DFT results

When Sr2NI (R-3m) is measured, the volume is 26.69 Å³/atom (150 K, diffraction).
Task: estimate the PET-OMat-S+D3(BJ) (machine-learned potential) result for Sr2NI [R-3m].
Answer: volume 26 Å³ per atom

Q: What does r2SCAN meta-GGA give for TaNbC [P3m1]?
A: The volume is 14 Å³ per atom.

Q: What does PET-OMAD-S (machine-learned potential) give for rock-salt caesium bromide [Fm-3m]?
A: The volume is 46 Å³ per atom.

Task: estimate the DFT (PBEsol) result for Hf2CN [R-3m].
Answer: volume 12 Å³ per atom